{"formula": "Cd2HgSTe2", "sg": "Imm2", "case": "(010) surface, 4.5 Å film", "xc": "WC", "ionization energy [eV]": 5.25}
{"formula": "ordered W0.25Mo0.75S1.75Se0.25", "sg": "P3m1, trigonal", "case": "Cl substitutional on S (site 2 of 7), site fraction 1/28", "xc": "r2SCAN+D3(BJ)-ATM", "computed widest gap near the Fermi level [eV]": 0.745, "computed gap between filled and empty levels [eV]": 0.000}
{"formula": "Na2PdC2", "sg": "P-3m1, trigonal", "xc": "PBEsol", "volume [Å³/atom]": 17.9}
{"formula": "SnBiSbSe4", "sg": "R3m", "case": "sheet, 2 layers", "xc": "rVV10", "mean distance to the nearest neighbour [Å]": 2.942, "height between the outermost atoms [Å]": 23.81, "mean spacing of the layers [Å]": 13.20}
{"formula": "Al3NPAs", "sg": "P3m1", "case": "(11-20) surface, 7.3 Å film", "xc": "LAK", "electron affinity [eV]": 3.64}
{"formula": "GeBiSbTe4", "sg": "R3m", "xc": "rev-vdW-DF2", "lattice constant a [Å]": 4.320, "lattice constant c [Å]": 41.36}
{"formula": "ordered Ga0.5Al1.5O3", "sg": "R3, rhombohedral", "case": "neutral Al-on-Ga antisite, 40-atom host supercell, chemical potentials taken from the elemental phases", "xc": "LDA", "remark": "doubtful: it includes the strain energy of another functional's geometry", "defect formation energy [eV]": -2.95}
{"formula": "Sc3AlInN5", "sg": "Cm", "xc": "PBE", "energy of formation [eV/atom]": -1.25}
{"formula": "NbW2MoS8", "sg": "P3m1, trigonal", "case": "neutral S monovacancy (site 3 of 8), 36-atom host supercell, chemical potentials taken from the elemental phases", "xc": "PET-OMat-S (machine-learned potential)", "remark": "doubtful: it includes the strain energy of another functional's geometry", "defect formation energy [eV]": 2.07}
{"formula": "SnGeSeTe", "sg": "R3m", "case": "(11-20) surface, 6.4 Å film", "xc": "HSE06@PBE", "ionization energy [eV]": 5.00}
{"formula": "GaAlO3", "sg": "R-3", "case": "(10-11) surface, 16.1 Å film", "experiment": "GaAlO3 (alloy, R-3c): band gap = 6.45 eV (film, XPS energy-loss onset)", "xc": "HSE06@PBE", "computed band gap [eV]": 4.58}
{"formula": "ordered LaNiGa1.5Al0.5", "sg": "Cmmm, orthorhombic", "xc": "PBE", "remark": "without LO-TO splitting", "top optical phonon [cm-1]": 324}
{"formula": "Na2BiSbO4", "sg": "C2, monoclinic", "xc": "PBEsol+D3", "remark": "doubtful: it includes the strain energy of another functional's geometry", "energy of mixing from NaBiO2 and NaSbO2 in the C2/c structure [meV/atom]": -1.411}
{"formula": "tetragonal tungsten disilicide (001)", "sg": "I4/mmm, tetragonal", "case": "film thickness 7.8 Å", "xc": "revPBE", "density of states within about 0.2 eV of the Fermi level [states/eV per atom]": 0.596}
{"formula": "Ba2SnO4 (barium orthostannate)", "sg": "I4/mmm, tetragonal", "case": "(001) surface plane, film thickness 20.2 Å", "xc": "WC", "surface energy [J/m2]": 0.63}
{"formula": "GaAl2N3", "sg": "P63mc", "xc": "PBEsol", "lattice constant a [Å]": 3.135, "lattice constant c [Å]": 15.18}
{"formula": "Ga2InP3", "sg": "P3m1, trigonal", "case": "Si substitutional on Ga (site 1 of 2), site fraction 1/8", "xc": "r2SCAN", "remark": "doubtful", "net spin moment of the cell [μB]": 0.443, "largest spin moment on one atom [μB]": 0.044}
{"formula": "LaCoSi", "sg": "P4/nmm, tetragonal", "xc": "PBE", "density of states within about 0.2 eV of the Fermi level [states/eV per atom]": 0.524, "spin polarisation near the Fermi level [%]": 36.41, "largest spin moment on one atom [μB]": 0.400}
{"formula": "zincblende aluminum phosphide (110)", "sg": "F-43m, cubic", "case": "film thickness 11.7 Å", "xc": "revPBE+D3(BJ)", "remark": "doubtful: it includes the strain energy of another functional's geometry", "surface energy [J/m2]": 1.26}
{"formula": "CuAl7 (010)", "sg": "Cmmm, orthorhombic", "case": "film thickness 17.3 Å", "xc": "PBE", "work function [eV]": 4.05}
{"formula": "Ag", "sg": "Fm-3m", "case": "Cu substituting for Ag, 1 in 27", "xc": "PW91", "remark": "doubtful", "density of states within about 0.4 eV of the Fermi level [states/eV per atom]": 0.269}
{"formula": "Pb5Se4Te", "sg": "C2/m", "case": "(100) surface, 12.6 Å film", "xc": "r2SCAN", "remark": "doubtful: it includes the strain energy of another functional's geometry", "surface energy [J/m2]": 0.42}
{"formula": "Ge3Si3N8", "sg": "C2", "case": "C substituting for N (site 2 of 4), 1 in 16", "xc": "PBE0@PBE", "remark": "doubtful", "computed widest gap near the Fermi level [eV]": 2.950}
{"formula": "ordered Ge0.25Si0.75", "sg": "C2/m, monoclinic", "xc": "PBEsol", "computed smallest direct gap [eV]": 0.800}
{"formula": "TaWMoSi6", "sg": "Fmm2, orthorhombic", "case": "neutral Si monovacancy (next to 3 Mo, 5 Si, 1 Ta and 1 W), periodic cell with 27 atoms", "xc": "r2SCAN", "remark": "doubtful: the average over energy may be far from the value at the Fermi level itself, and can even change the other way", "density of states within about 0.4 eV of the Fermi level [states/eV per atom]": 0.323}
{"formula": "FeNiB2 (010)", "sg": "Amm2, orthorhombic", "case": "film thickness 4.3 Å", "xc": "PBEsol", "mean distance to the nearest neighbour [Å]": 1.925, "distance between the film's outermost nuclei [Å]": 2.857, "shortest distance between two atoms [Å]": 1.762}
{"formula": "InGaSSe", "case": "neutral Ga vacancy in a sheet, 36-atom cell", "xc": "r2SCAN", "height between the outermost atoms [Å]": 5.049, "mean outward shift of the defect site's first shell of neighbours [Å]": -0.571, "largest shift of a host atom [Å]": 1.139}
{"formula": "ZrWCB", "sg": "R3m, rhombohedral", "case": "neutral native W interstitial, 28-atom host supercell, chemical potentials taken from the elemental phases", "xc": "PBE", "remark": "doubtful", "defect formation energy [eV]": 7.69}
{"formula": "wolframite indium niobate (001)", "case": "film thickness 7.8 Å", "xc": "HSE06@PBE", "ionization energy [eV]": 7.81}
{"formula": "W4Mo3", "sg": "I4/mmm, tetragonal", "xc": "PET-OMAD-S (machine-learned potential)", "energy of formation [eV/atom]": 0.00}
{"formula": "skippenite (Bi2Se2Te)", "case": "neutral Bi-on-Se antisite, periodic cell with 35 atoms", "xc": "r2SCAN+rVV10", "remark": "doubtful", "net spin moment of the cell [μB]": 0.500, "largest spin moment on one atom [μB]": 0.069}
{"formula": "Li5In4", "sg": "P-3m1, trigonal", "xc": "PBEsol", "energy of formation [eV/atom]": -0.33}